W3Ge2Si4 (space group #12), (001) facet, 4.5 Å film by rSCAN → work function 4.9 eV
BiSbSe2Te, substitutional phosphorus on the selenium site (PSe) (next to 1 Bi and 2 Sb) in a sheet, 1 in 8 by PBE+D3 → work function 5.4 eV
body-centered cubic niobium, (110) facet, 9.4 Å film by GGA-PBEsol → work function 4.6 eV; vs lab value: work function = 4.63 eV ((110) face)
MoPt2-type VPt2, (001) facet, 4.2 Å film by r²SCAN → work function 5.5 eV
CuSe (copper(II) selenide) (space group #129), 2D sheet, 2 layers by revPBE+D3(BJ) → work function 5.3 eV
Si3C (space group R3m), (11-20) surface, 5.1 Å film by GGA-PBE → work function 5.0 eV
orthorhombic nickel germanide (space group #62), (010) facet, 5.1 Å film by GGA-PBEsol → work function 4.6 eV
WSe2 (tungsten diselenide), substitutional niobium on the tungsten site (NbW) in a sheet, 25% Nb by r²SCAN → work function 5.5 eV
MnFePdSi (space group #216), (110) facet, 8.2 Å film by RPBE → work function 4.3 eV
TiSSe, substitutional arsenic on the sulfur site (AsS) in a sheet, 1 in 12 by GGA-PBE → work function 5.5 eV
Lu2Pd2In, film with its surfaces parallel to the (100) planes, about 8 Å thick (on the ordered crystal's own axes), with Sc for the outermost Lu by r²SCAN → work function 3.4 eV
Hf3C2N (space group #139), (110) facet, 6.9 Å film by GGA-PBEsol → work function 3.3 eV
RuAl (ruthenium aluminide), film with its surfaces parallel to the (110) planes, about 11 Å thick, with Ti for the outermost Al by GGA-PBE → work function 4.7 eV
TiTaC2 (space group #123), (110) facet, 11.0 Å film by r²SCAN → work function 3.6 eV
BiAs (bismuth arsenide), film with its surfaces parallel to the (100) planes, about 11 Å thick, with Sb for the outermost As by GGA-PBEsol → work function 4.1 eV
AuCuBi (space group #129), (100) facet, 10.5 Å film by GGA-PBE → work function 4.4 eV
HfSeTe, 2D sheet by GGA-PBEsol (remark: doubtful) → work function 4.8 eV
HfSn2TeS4Se, 2D sheet by GGA-PBE (remark: doubtful) → work function 5.3 eV
LaRu2As2 (space group #139), (100) facet, 8.4 Å film by r²SCAN → work function 4.1 eV
LaAg2 (space group #74), (110) facet, 8.0 Å film by GGA-PBEsol → work function 3.4 eV
TiMoSi4 (space group F222), (110) surface, 4.1 Å film by GGA-PBEsol → work function 4.0 eV
In (indium), film with its surfaces parallel to the (001) planes, about 9 Å thick by DFT-LDA → work function 4.2 eV
CaSi2 (calcium disilicide), film with its surfaces parallel to the (11-20) planes, about 8 Å thick, with Mg for the outermost Ca by GGA-PBEsol → work function 4.7 eV
NiAs-type SnCu (space group P63/mmc), (10-10) surface, 3.5 Å film by DFT-LDA → work function 4.5 eV